DFT results

## MnNa2Se3 in No. 12
r2SCAN+rVV10 results
largest local moment: 3.28 μB
saturation magnetization: 0.00 T
FM stabilisation energy against the most favourable competing order: -6 meV per magnetic atom

## Pt2Mn in No. 62
DFT (r2SCAN) results
largest local moment: 4.05 μB
saturation magnetization: 0.00 T
spin polarization ratio at the Fermi energy (absolute value): 0.0 %
FM stabilisation energy against the most favourable competing order: -131.1 meV per magnetic atom

## Pd6Eu2P3 in No. 189
r2SCAN+rVV10 results
remark: the magnetic order is undecided
largest local moment: 6.65 μB
saturation magnetization: 0.82 T
spin polarization ratio at the Fermi energy (absolute value): 47 %
FM stabilisation energy against the most favourable competing order: 0.0 meV per magnetic atom

## tavorite LiFePO5H
r2SCAN+rVV10 results
largest local moment: 3.98 μB
saturation magnetization: 0.00 T
FM stabilisation energy against the most favourable competing order: -78 meV per magnetic atom

## FeCrO4 in I-4m2
r2SCAN+U results
remark: the magnetic order is undecided
largest local moment: 3.37 μB
saturation magnetization: 0.33 T
FM stabilisation energy against the most favourable competing order: 0.0 meV per magnetic atom

## KMo2Cl4F3 in C2
DFT (r2SCAN) results
largest local moment: 1.41 μB
saturation magnetization: 0.00 T

## Nb3SeI6 in No. 8
r2SCAN+rVV10 results
largest local moment: 0.38 μB
saturation magnetization: 0.00 T
FM stabilisation energy against the most favourable competing order: -10.1 meV per magnetic atom

## AgAc2RaO5 in No. 127
DFT (r2SCAN) results
largest local moment: 0.40 μB
saturation magnetization: 0.07 T

## MnNiAs in P-62m
r2SCAN+rVV10 results
largest local moment: 3.76 μB
saturation magnetization: 0.00 T
spin polarization ratio at the Fermi energy (absolute value): 0.0 %
FM stabilisation energy against the most favourable competing order: -4.8 meV per magnetic atom

## MnSr2TeO6 in No. 12
r2SCAN+U results
largest local moment: 4.18 μB
saturation magnetization: 0.00 T
FM stabilisation energy against the most favourable competing order: -31 meV per magnetic atom

## Ni2SiO4 in No. 65
r2SCAN+U results
largest local moment: 1.66 μB
saturation magnetization: 0.00 T
FM stabilisation energy against the most favourable competing order: -89 meV per magnetic atom
expt.: Ni2SiO4 (Pnma): ordered moment 2.03 μB (for Ni, 2 K, neutron powder diffraction)

## Na2GeRuO6 in C2/c
DFT (r2SCAN) results
largest local moment: 1.01 μB
saturation magnetization: 0.00 T
FM stabilisation energy against the most favourable competing order: -2 meV per magnetic atom

## VSe in No. 194
hybrid DFT (HSE06) results
largest local moment: 2.48 μB
saturation magnetization: 0.00 T
FM stabilisation energy against the most favourable competing order: -205 meV per magnetic atom

## GdNiPtZn3 in R3m
r2SCAN+rVV10 results
largest local moment: 7.07 μB
saturation magnetization: 0.00 T
spin polarization ratio at the Fermi energy (absolute value): 0.0 %
FM stabilisation energy against the most favourable competing order: -6.4 meV per magnetic atom

## Fe4TaHf in No. 186
DFT (r2SCAN) results
largest local moment: 2.56 μB
saturation magnetization: 1.08 T
spin polarization ratio at the Fermi energy (absolute value): 10 %
FM stabilisation energy against the most favourable competing order: 92 meV per magnetic atom

## ScIBr in I4/m
r2SCAN+rVV10 results
largest local moment: 0.56 μB
saturation magnetization: 0.00 T
FM stabilisation energy against the most favourable competing order: -3 meV per magnetic atom

## MoFeLaO6 in No. 11
DFT (r2SCAN) results
largest local moment: 3.86 μB
saturation magnetization: 0.00 T
FM stabilisation energy against the most favourable competing order: -19 meV per magnetic atom

## Ba2CoSi2O7 in P-421m
r2SCAN+U results
largest local moment: 2.54 μB
saturation magnetization: 0.00 T
FM stabilisation energy against the most favourable competing order: -3 meV per magnetic atom

## NiMn2Cr2Se6 in P-3m1
r2SCAN+rVV10 results
remark: the magnetic order is undecided
largest local moment: 4.29 μB
saturation magnetization: 0.77 T
spin polarization ratio at the Fermi energy (absolute value): 100 %

## RuAsSe in No. 198
DFT (r2SCAN) results
largest local moment: 0.48 μB
saturation magnetization: 0.16 T
spin polarization ratio at the Fermi energy (absolute value): 17 %
FM stabilisation energy against the most favourable competing order: 11.6 meV per magnetic atom

## Fe3Mn3CaP4 in No. 187
DFT (r2SCAN) results
largest local moment: 3.18 μB
saturation magnetization: 0.00 T
spin polarization ratio at the Fermi energy (absolute value): 0.0 %
FM stabilisation energy against the most favourable competing order: -32.8 meV per magnetic atom

## Mn5O8 in C2/m
r2SCAN+U results
largest local moment: 4.27 μB
saturation magnetization: 0.66 T
FM stabilisation energy against the most favourable competing order: -21 meV per magnetic atom
expt.: ordered moment 3.8 μB (for Mn, 9 K, neutron powder diffraction)

## ReP2O7 in Pnnm
DFT (r2SCAN) results
largest local moment: 1.41 μB
saturation magnetization: 0.00 T
FM stabilisation energy against the most favourable competing order: -47 meV per magnetic atom

## MoBeLiO3 in No. 186
r2SCAN+U results
largest local moment: 1.08 μB
saturation magnetization: 0.00 T
spin polarization ratio at the Fermi energy (absolute value): 0.0 %
FM stabilisation energy against the most favourable competing order: -346 meV per magnetic atom

## PdGd in No. 63
DFT (r2SCAN) results
largest local moment: 7.13 μB
saturation magnetization: 1.89 T
spin polarization ratio at the Fermi energy (absolute value): 2 %
FM stabilisation energy against the most favourable competing order: 3 meV per magnetic atom
expt.: saturation magnetisation 2.02 T (CrB type, polycrystal, 3.95 K, vibrating sample magnetometer)

## Mn2NiF6 in No. 10
r2SCAN+U results
largest local moment: 4.27 μB
saturation magnetization: 0.80 T
FM stabilisation energy against the most favourable competing order: -17.6 meV per magnetic atom

## Co2Rb5F12 in No. 83
r2SCAN+U results
remark: the magnetic order is undecided
largest local moment: 0.91 μB
saturation magnetization: 0.04 T
FM stabilisation energy against the most favourable competing order: 0.0 meV per magnetic atom

## Mo2(OH)Cl5 in Pm
r2SCAN+rVV10 results
largest local moment: 1.42 μB
saturation magnetization: 0.00 T

## Eu3Ge2 in No. 127
DFT (PBE) results
largest local moment: 6.83 μB
saturation magnetization: 1.74 T
spin polarization ratio at the Fermi energy (absolute value): 63 %
FM stabilisation energy against the most favourable competing order: 11 meV per magnetic atom

## AlBe4Fe in No. 216
DFT (PBE) results
largest local moment: 0.74 μB
saturation magnetization: 0.17 T
spin polarization ratio at the Fermi energy (absolute value): 65 %
FM stabilisation energy against the most favourable competing order: 10 meV per magnetic atom

## Ni2LaSbO6 in No. 176
r2SCAN+rVV10 results
largest local moment: 1.62 μB
saturation magnetization: 0.00 T
FM stabilisation energy against the most favourable competing order: -3 meV per magnetic atom

## Mn2Li3O5 in No. 2
r2SCAN+U results
largest local moment: 3.36 μB
saturation magnetization: 0.95 T
FM stabilisation energy against the most favourable competing order: 2 meV per magnetic atom